At the r2SCAN level, tetragonal SrOs2Ga2B (strontium osmium gallium boride) [No. 123] shows a ρ_calc of 10.22 g/cc, an E_hull (compound itself excluded from the hull) of 4 meV/atom, a crystal binding energy relative to isolated atoms of 5.37 eV per atom and a density of states at the Fermi level of 0.49 per eV per atom.
At the r2SCAN+U level, hexagonal TlCrO3 (thallium chromium oxide) [No. 182] shows a volume of 12.5 Å^3/atom.
At the r2SCAN+rVV10 level, hexagonal ordered Cs0.5K0.5VCl3 [No. 187] shows a volume of 25.3 Å^3/atom.
At the r2SCAN+rVV10 level, rhombohedral La2CuCoO6 (lanthanum copper cobalt oxide) [No. 148] shows a ρ_calc of 7.32 g/cc, an E_hull (compound itself excluded from the hull) of -8 meV/atom and a crystal binding energy relative to isolated atoms of 5.96 eV per atom.
According to r2SCAN, monoclinic ThNbO4F [No. 15] has a calculated direct gap Eg^dir of 2.75 eV.
At the r2SCAN+rVV10 level, hexagonal RbNaS (rubidium sodium sulfide) [No. 194] shows a ρ_calc of 2.78 g/cc and a crystal binding energy relative to isolated atoms of 2.91 eV per atom.
According to r2SCAN, NaRuSn4 [I4/mcm] has a G of 40 GPa and a Young's modulus of elasticity of 93 GPa.
According to PBE, cubic I [No. 229] has an E_f of 0.11 eV per atom.
According to HSEsol, orthorhombic Cs2AgBiBr6 (cesium silver bismuth bromide) [No. 63] has a calculated direct gap Eg^dir of 1.43 eV, a calculated SOC-corrected band gap of 0.85 eV, a ρ_calc of 5.00 g/cc and an E_hull (compound itself excluded from the hull) of 27 meV/atom. Experimentally, Cs2AgBiBr6 (Fm-3m) has a smallest direct gap of 2.5 eV (film, optical absorption). Experimentally, Cs2AgBiBr6 (cubic double perovskite, Fm-3m) has a band gap of 2.3 eV (powder, UV-Vis absorption).
At the r2SCAN level, orthorhombic La2SiAs3 [No. 72] shows a net spin moment of 0.00 μB/atom.
At the r2SCAN level, monoclinic BiAlO3 (bismuth aluminum oxide) [No. 8] (gap: HSE06, wavelength: 589, thickness: 500) shows a calculated Kane energy EP of the lowest direct interband transition of 3.20 eV.
According to r2SCAN, hexagonal La-Hg-Ga compound LaHgGa [No. 186] has a G of 41 GPa and a Young's modulus of elasticity of 101 GPa.
At the PBE level, monoclinic CsMoF6 (cesium molybdenum fluoride) [No. 12] shows a net spin moment of 0.12 μB/atom.
According to r2SCAN+U, Mn2Fe3VO8 [Cm] has a largest atomic magnetic moment of 4.11 μ_B and a net magnetization of 0.23 T.
At the r2SCAN+rVV10 level, rhombohedral TlHg2SbTe4 [No. 166] shows an E_f of -0.17 eV per atom.
According to r2SCANh, LiTlS2 [R-3m] has a calculated band gap of 1.37 eV.